Computed values

In2GaSe3, sheet by HSE06 -> theoretical band gap Eg 2.6 eV
monoclinic ordered Al0.8Ga0.2As (space group No. 8) by r2SCAN -> theoretical band gap Eg 1.7 eV
r-BN, 2D form, 3-layer stack by HSE06@PBE -> theoretical band gap Eg 5.6 eV; vs observed: BN (R3m): optical gap 6.15 eV (film, 1 layer, 4 K, deep-UV reflectance contrast)
α-cristobalite SiO2, (001) surface, slab thickness = 5.3 Å by HSE06@PBE -> theoretical band gap Eg 5.1 eV; vs observed: bulk SiO2 (phase not stated): band gap 9.0 eV (indirect)
B3 ZnO, (110) surface, slab thickness = 6.5 Å by PBE -> theoretical band gap Eg 1.4 eV; vs observed: bulk ZnO (zinc blende, F-43m): band gap 3.27 eV
cubic ordered Ba0.75Sr0.25Cl2 (space group No. 221) by HSE06 -> theoretical band gap Eg 6.4 eV
Al5In3P4As2Sb2 (space group Cm) by B3LYP -> theoretical band gap Eg 1.7 eV
zincblende BeSe by r2SCAN -> theoretical band gap Eg 3.1 eV; vs observed: band gap 4.3 eV (adamantine, 300 K)
β-GaS, 2D form, 1 ML by vdW-DF2 -> theoretical band gap Eg 1.7 eV; vs observed: GaS (beta-GaS, hexagonal layered, P63/mmc): band gap 2.44 eV (few layers, 10.3 nm, spectroscopic imaging ellipsometry)
Si3GeSn2 (space group Imm2), (100) surface, 8.2 Å film, hydrogen-capped by PBE -> theoretical band gap Eg 0.9 eV
trigonal SnO2 (space group No. 152), (0001) surface, slab thickness = 10.4 Å by HSE06 -> theoretical band gap Eg 3.3 eV; vs observed: bulk SnO2 (P42/mnm): band gap 3.5 eV (approximate)
rhombohedral ordered In0.5Ga0.5Se (space group No. 160) by PBE0@PBE -> theoretical band gap Eg 1.5 eV
monoclinic CdHg2Zn2Te5 (space group No. 8), (010) surface, slab thickness = 8.8 Å by PBE -> theoretical band gap Eg 1.6 eV
orthorhombic Ga3P2As (space group No. 44) by PBE -> theoretical band gap Eg 1.0 eV
hexagonal BaAu2 (space group No. 191), (11-20) surface, slab thickness = 4.8 Å by LDA -> theoretical band gap Eg 0.0 eV
orthorhombic ordered In0.8Ga0.2As (space group No. 44) by rSCAN -> theoretical band gap Eg 0.2 eV; vs observed: In0.8Ga0.2As (alloy, F-43m): band gap 0.51 eV (film, 300 K, direct, epitaxial single crystal on (100) GaAs, n = 1e17 to 1e18 cm-3, electroreflectance)
cubic Rb2Se, (110) surface, slab thickness = 17.2 Å by r2SCAN+D3(BJ)-ATM -> theoretical band gap Eg 2.0 eV
monoclinic SnGeSSe (space group No. 11) by rev-vdW-DF2 -> theoretical band gap Eg 0.6 eV
trigonal KMgNiO6I (space group No. 149) by HSE06 -> theoretical band gap Eg 4.0 eV
trigonal In5GaP6 (space group No. 157), (10-10) surface, slab thickness = 18.7 Å by HSE06@PBE -> theoretical band gap Eg 1.6 eV
InGaS2 (space group Pmn21), (100) surface, 9.4 Å film by PBE -> theoretical band gap Eg 1.3 eV
TiTaNbC3 (space group I4mm), (110) surface, 4.4 Å film by PBEsol -> theoretical band gap Eg 0.0 eV
cubic Si7C (space group No. 215) by r2SCAN -> theoretical band gap Eg 0.0 eV
cubic Zr3InN4 (space group No. 221) by PBE -> theoretical band gap Eg 0.0 eV
rhombohedral ScAlGa2O6 (space group No. 146) by PBE -> theoretical band gap Eg 4.2 eV
InTaS2Se2 (space group Pm) by PBE+D3(BJ) (remark: doubtful: the gap is so narrow that the bands may be crossed or inverted) -> theoretical band gap Eg 0.1 eV
rutile GeO2 by LAK -> theoretical band gap Eg 2.2 eV; vs observed: band gap 4.68 eV (rutile, 10 K, optical absorption)
cubic CoCu3 (space group No. 221) by PBE -> theoretical band gap Eg 0.0 eV
hexagonal La2Pd4Ga3Al3 (space group No. 191) by PBE -> theoretical band gap Eg 0.0 eV
tetragonal YNbPd (space group No. 107), (110) surface, slab thickness = 6.8 Å by PBE -> theoretical band gap Eg 0.0 eV
monoclinic ordered Sb2Se1.5Te1.5 (space group No. 10) by r2SCAN+rVV10 -> theoretical band gap Eg 0.0 eV; vs observed: Sb2Se1.5Te1.5 (alloy): optical gap 0.09 eV (optical properties)
Cd4Se3S (space group Cm) by HSE06@PBE -> theoretical band gap Eg 1.5 eV